{"formula": "TbCu3Te3", "sg": "Pnnm, #58", "xc": "r²SCAN", "V/N [Å^3/atom]": 24.1}
{"formula": "Y3C", "sg": "Immm, #71", "xc": "r2SCAN+D4", "density [g cm⁻³]": 4.48, "signed distance to the hull of all other phases (positive above) [meV atom⁻¹]": 51, "DOS at the Fermi level [per eV per atom]": 0.65}
{"formula": "KFeO2", "sg": "Immm, #71", "xc": "r2SCAN+U", "modulus of elasticity in shear [GPa]": 15, "Young's modulus E [GPa]": 40}
{"formula": "SrPd5", "sg": "P6/mmm, #191", "xc": "LDA", "B0 [GPa]": 146}
{"formula": "Ca4Al2Si2O11", "sg": "C2, #5", "case": "(110) slab", "xc": "r²SCAN", "surface formation energy [J m⁻²]": 1.40}
{"formula": "Ga4SiC4", "sg": "P63mc, #186", "xc": "r²SCAN", "V/N [Å^3/atom]": 11.9}
{"formula": "Ti4Mo2Si5", "sg": "Ibam, #72", "case": "(010) slab", "xc": "r²SCAN", "vacuum work function [eV]": 4.32}
{"formula": "TiRhAs", "sg": "Pnma", "xc": "LDA", "B0 [GPa]": 212}
{"formula": "Mg3VO4", "sg": "P2/c, #13", "case": "(121) slab", "xc": "r2SCAN+U", "adsorption energy for H2O bound to a cationic metal or metalloid centre [eV]": -0.70, "adsorption energy for NH3 bound to a cationic metal or metalloid centre [eV]": -0.81, "E_ads(H2O) − E_ads(NH3) on a metal or metalloid ion [eV]": 0.12}
{"formula": "Nb6FeRh", "sg": "Pm-3, #200", "xc": "r2SCAN+rVV10", "modulus of elasticity in shear [GPa]": 85, "Young's modulus E [GPa]": 223}
{"formula": "Sr2AgScO4", "sg": "P4/mmm", "xc": "LDA", "shallow-donor binding energy in the hydrogenic effective-mass approximation [meV]": 44.8, "effective donor Bohr radius aD [angstrom]": 6.4, "static permittivity εs in the screened Coulomb potential of a point charge": 27.3}
{"formula": "SrMg9Ag3", "sg": "C2/m, #12", "xc": "r²SCAN", "modulus of elasticity in shear [GPa]": 20, "Young's modulus E [GPa]": 53}
{"formula": "Sr24Hf5VO36", "sg": "P-1", "xc": "r2SCAN0", "density [g cm⁻³]": 5.96, "signed distance to the hull of all other phases (positive above) [meV atom⁻¹]": 70}
{"formula": "Ti3Al5", "sg": "P4/mmm, #123", "case": "(104) slab", "xc": "r²SCAN", "vacuum work function [eV]": 4.26}
{"formula": "Ag3PS4", "sg": "Pmn21, #31", "xc": "a search for surface states (r2SCAN)", "remark": "may differ on a face or cut of like energy", "calculated band gap narrowing due to unoccupied surface states [eV]": 0.00, "calculated extent of occupied surface states into the band gap [eV]": 0.01, "calculated portion of the bandgap spanned by surface states [eV]": 0.01}
{"formula": "Zr8Ga4CN3", "sg": "P-3m1, #164", "xc": "r²SCAN", "net spin moment [μB/atom]": 0.00}
{"formula": "PtS-type PtO", "case": "native oxygen interstitial (O_i)", "xc": "r²SCAN", "remark": "with the framework broken", "E_bind (single O interstitial) [eV]": -1.58}
{"formula": "Cu2ZnGeTe3S", "sg": "Cm", "xc": "r2SCAN+rVV10", "calculated band gap [eV]": 0.00}
{"formula": "CaCu5-type ThNi5", "case": "(20-21) slab", "xc": "r²SCAN", "surface formation energy [J m⁻²]": 2.12}
{"formula": "Sc2Rh6B", "sg": "Fm-3m, #225", "case": "(111) slab", "xc": "RPA, on RPBE's structures", "ΔE_ads of CO at the RPA level [eV]": -1.86}
{"formula": "Hf15PdC8N8", "sg": "P1, #1", "xc": "r²SCAN", "E_form [eV/atom]": -1.42}
{"formula": "Ta5Ge3", "sg": "P63/mcm, #193", "xc": "r²SCAN", "net spin moment [μB/atom]": 0.00}
{"formula": "CsAg3S2", "sg": "C2/m", "xc": "r²SCAN", "V/N [Å^3/atom]": 24.4, "lab value": "volume = 24.09 Å³/atom (diffraction)"}
{"formula": "Fe2(SO4)3", "sg": "P21/c, #14", "xc": "r2SCAN+U", "particle elongation (Gibbs–Wulff construction)": 1.224, "flatness of the equilibrium crystal habit": 1.11, "percentage area of the main crystallographic form in the equilibrium habit [%]": 35, "mean specific surface energy of the Wulff polyhedron [J m⁻²]": 0.60, "formation energy E_f of 5 nm NPs [eV/atom]": -1.541, "sphericity of the equilibrium crystal shape": 0.89}